| crystal | symmetry | case | theory | remark | result | observed |
|---|---|---|---|---|---|---|
| ordered SnS₀.₅Te₀.₅ | P4/mmm, #123 | with the lattice vectors of Pb₂STe | HSE | - | calculated electronic band gap 0.3 eV | - |
| TiCo8 | I4/mmm | -0.8% uniaxial strain along [001] | GGA-PBEsol | - | mean transverse normal strain 0.308 % | - |
| CaZnCdTeO₆ | R3, #146 | - | r²SCAN | - | onset of the high-absorption region (α ≥ 10/μm) 4.012 eV; reflectance R at λ = 589 nm 11.44 %; refractive index n (λ = 589 nm) 2.022; 589 nm extinction coefficient 0.000; refractive index n (λ = 193 nm) 2.197; 193 nm extinction coefficient 0.426 | - |
| ordered MgS₀.₂Se₀.₂Te₀.₆ | R3m, #160 | -2.4% [11̄00] uniaxial strain | MACE-MPA-0+D3(BJ) (machine-learned potential) | - | atomic volume 29 Å³/atom | - |
| LaOH | R3̄m, #166 | - | MACE-MPA-0 (machine-learned potential) | - | second-order elastic constant C44 37.10 GPa; Poisson's ratio (Hill) 0.277; polycrystalline P-wave velocity 4.997 km/s; isotropic aggregate VS 2.776 km/s; Debye temperature ΘD from the average sound velocity 368.0 K | - |
| Cd₂Zn₄Se₃S₃ | P1, #1 | - | PET-OMAD-S (machine-learned potential) | - | polycrystalline shear modulus in the Voigt-Reuss-Hill approximation 24.85 GPa; Young's modulus (Voigt–Reuss–Hill average) 65.98 GPa; Poisson's ratio (Hill) 0.328; polycrystalline P-wave velocity 4.375 km/s; isotropic aggregate VS 2.216 km/s; Debye temperature ΘD from the average sound velocity 262.3 K | - |
| Ta3Fe2Au | P4/mmm | - | GGA-PBEsol | - | atomic volume 15 Å³/atom | - |
| Mn₂FeZn₃ | P4/mmm, #123 | - | GGA-PBEsol | not the ground state | D(E) averaged from about 0.4 eV below to about 0.4 eV above EF 0.799 states/eV per atom; spin polarisation near the Fermi level -12.90 %; largest local magnetic moment (spin contribution) 2.739 μ_B | - |
| C₈H₄N₂S₂ | P2₁/c, #14 | - | SevenNet-0+D3(BJ) (machine-learned potential) | doubtful: it relaxed to a cell whose proportions differ from the given one's by over 8% | E_form 0.0 eV per atom | - |
| KLi₂AcBi₂ | P3̄m1, #164 | - | SevenNet-0 (machine-learned potential) | - | second-order elastic constant C44 10.35 GPa; Poisson's ratio (Hill) 0.285; polycrystalline P-wave velocity 2.527 km/s; isotropic aggregate VS 1.386 km/s; Debye temperature ΘD from the average sound velocity 144.5 K | - |
| ordered ReAl₀.₅Ga₀.₅Si | P2₁/m, #11 | - | HSEsol | - | calculated electronic band gap 0.9 eV | - |
| YSc₂Al₂N₅ | R3m, #160 | - | GGA-PBEsol | - | atomic volume 11 Å³/atom | - |
| SnZnSi2O6 | R3 | - | rev-vdW-DF2 | - | calculated minimum vertical band gap 3.060 eV | - |
| bcc elemental iron | Im3̄m, #229 | +3% equibiaxial strain in (110) | GGA-PBEsol | - | net magnetization 2.2 μ_B/atom | unstrained Fe (bcc, Im-3m): saturation moment per atom 2.2 μB |
| CsAuHgSe₂ | Cmme, #67 | with the lattice vectors of CsAuHgS₂ | GGA-PBEsol | - | polycrystalline shear modulus in the Voigt-Reuss-Hill approximation 8.64 GPa; Young's modulus (Voigt–Reuss–Hill average) 23.65 GPa; Poisson's ratio (Hill) 0.368; polycrystalline P-wave velocity 2.260 km/s; isotropic aggregate VS 1.033 km/s | - |
| ordered CaZr₀.₅Ti₀.₅N₂ | P4mm, #99 | - | M05-2X | - | calculated minimum vertical band gap 5.170 eV | - |